Calculated properties

| compound | space group | case | experiment | method | atomic volume [Å³ per atom] |
|---|---|---|---|---|---|
| Mg4STe3 | Cm | -1% biaxial strain in the (001) plane | - | PBEsol | 30.0 |
| hcp Pd | - | - | Pd (Fm-3m): volume = 14.75 Å³/atom (diffraction) | LDA | 14.2 |
| La3Y3Zn3AlTl2 | Imm2 | - | - | HSE06 | 26.8 |
| ScTaO4 | C2/c | - | - | PBEsol | 10.9 |
| SrPdH4 | Immm | - | - | MACE-MPA-0 (machine-learned potential) | 12.6 |
| Ta2GeC | R3m | - | - | mBEEF | 13.7 |
| MAX-phase Zr2InN | - | - | - | BEEF-vdW | 17.8 |
| HfSn4S3Se7 | P3m1 | - | - | r²SCAN+D3(BJ) | 25.1 |
| TiAs | P63/mmc | at p = 2.5 GPa | - | PBEsol | 16.5 |
| Sr2Ir2AlSi | P4mm | - | - | TM | 22.9 |
| AgBS2 | I-42d | -1% (001) biaxial strain | - | PBEsol | 15.6 |
| Hf2N2S | P-3m1 | at p = 4 GPa | - | r2SCAN | 13.8 |
| Zr2PdCu3Al2 | P3m1 | - | - | EAM (force field) | 16.5 |
| Hg3S2Se | Pmn21 | - | - | PET-OMAD-S (machine-learned potential) | 26.4 |
| BiGaSO6 | P312 | - | - | r2SCAN | 11.3 |
| Zr2CoNi | P21/m | at p = 4 GPa | - | r2SCAN | 15.8 |
| 8H-ZnS | P63mc | -1.2% (10-10) biaxial strain | unstrained ZnS (8-layer polytype, P63mc): volume = 19.71 Å³/atom (diffraction) | HISS | 19.3 |
| Si2Ge3C | Imm2 | - | - | LAK | 18.6 |
| SrZrAs2O8 | C2/m | at p = 4 GPa | - | r2SCAN | 13.9 |
| YAu | Cmcm | - | YAu (Pm-3m): volume = 22.54 Å³/atom (diffraction) | SevenNet-l3i5 (machine-learned potential) | 24.4 |
| La2Zn3NiAl2 | P3m1 | - | - | PET-OMat-S (machine-learned potential) | 20.7 |
| calcite-type CdCO3 | - | - | volume = 11.39 Å³/atom (diffraction) | LDA | 10.9 |
| BaCuAs2 | R-3m | - | - | N12 | 23.0 |
| CrMn2Ni | Fm-3m | - | - | MEAM (force field) | 11.9 |
| ScGa2AlN4 | Pmm2 | - | - | SevenNet-0 (machine-learned potential) | 12.1 |
| MgSnF6 | Fm-3m | - | - | PBEsol | 15.5 |
| GaAlNAs | R3m | - | - | r²SCAN+SOC | 16.3 |
| ZrTiGe | P4/nmm | - | - | r2SCAN | 18.1 |
| Sc2InAlN4 | Cmmm | -1% (100) biaxial strain | - | PBEsol | 10.7 |
| Sr3CaPt6Zn2 | R3m | - | - | PBEsol | 19.0 |
| KLaPo2 | P63/mmc | - | - | PET-MAD-S 1.6 (machine-learned potential) | 40.4 |
| pyrochlore Sc2Si2O7 | Fd-3m | -2% (111) biaxial strain | unstrained Sc2Si2O7 (C2/m): volume = 11.47 Å³/atom (diffraction) | r²SCAN+D3(BJ)-ATM | 8.8 |